According to DFT (PBEsol), orthorhombic intermetallic Nb3Zr2W3 in Immm has a bulk modulus B of 181 GPa. At the MACE-MPA-0+D3(BJ) (machine-learned potential) level, NaSrSbCl6 in P312 shows a bulk modulus B of 19 GPa. According to PET-OMat-S (machine-learned potential), tetragonal intermetallic NbAg5Zn4 in P4/mmm has a bulk modulus B of 96 GPa. According to DFT (PBEsol), trigonal thallium silver platinum fluoride (TlAgPtF6) in P312 has a bulk modulus B of 26 GPa. At the SCAN level, tetragonal barium zirconium lead oxide (Ba2ZrPbO6) in P4/mmm shows a bulk modulus B of 146 GPa. According to DFT (PBEsol), rhombohedral Al7As4Sb3 in R3 has a bulk modulus B of 63 GPa. According to MACE-MPA-0 (machine-learned potential), tetragonal palladium silver antimonide (Pd2AgSb) in P4/mmm has a bulk modulus B of 110 GPa. According to DFT (PBEsol), monoclinic strontium calcium iridium oxide (SrCaIr2O6) in C2/m (remark: doubtful) has a bulk modulus B of 173 GPa. As measured, CoFe (Pm-3m) has a bulk modulus of 188 GPa (300 K). According to DFT (PBEsol), trigonal intermetallic CoFe in P-3m1 has a bulk modulus B of 225 GPa. At the SevenNet-l3i5 (machine-learned potential) level, orthorhombic intermetallic Ti6W5Al in Immm shows a bulk modulus B of 187 GPa. According to PET-OMAD-S (machine-learned potential), cubic lithium titanium rhodium germanide (LiTiRhGe) in F-43m (lattice parameters set to LiHfRhGe values) has a bulk modulus B of 100 GPa. At the MACE-MPA-0 (machine-learned potential) level, orthorhombic intermetallic TiRh5 in Cmmm shows a bulk modulus B of 248 GPa. According to PET-OMat-S (machine-learned potential), monoclinic intermetallic Mn5Co2Ni5 in C2/m has a bulk modulus B of 164 GPa. According to DFT (PBEsol), MgTaRh2 in P4/mmm has a bulk modulus B of 131 GPa. At the DFT (PBEsol) level, tetragonal intermetallic Cr4Sn in I4/m shows a bulk modulus B of 226 GPa. According to MACE-MPA-0+D3(BJ) (machine-learned potential), orthorhombic In2O2ClBr in Pmm2 has a bulk modulus B of 26 GPa. According to SevenNet-l3i5 (machine-learned potential), Zr2Hf2C3N in R-3m has a bulk modulus B of 232 GPa. According to r2SCAN meta-GGA, hexagonal niobium ruthenium germanide (NbRuGe) in P-6m2 has a bulk modulus B of 223 GPa. At the EAM (force field) level, tetragonal intermetallic Ta4Mo3 in I4mm shows a bulk modulus B of 216 GPa. At the r2SCAN meta-GGA level, rhombohedral intermetallic Co2IrAl4 in R-3m shows a bulk modulus B of 169 GPa. At the r2SCAN+rVV10 level, trigonal CrSeS in P3m1 shows a bulk modulus B of 49 GPa. According to r2SCAN meta-GGA, cubic intermetallic ZrCu4Cd in F-43m (lattice parameters set to ZrCu4Zn values) has a bulk modulus B of 182 GPa. At the rev-vdW-DF2 level, trigonal InGeS3 in P-31m shows a bulk modulus B of 33 GPa. According to SevenNet-0+D3(BJ) (machine-learned potential), RbAgSiCl6 in P312 has a bulk modulus B of 16 GPa.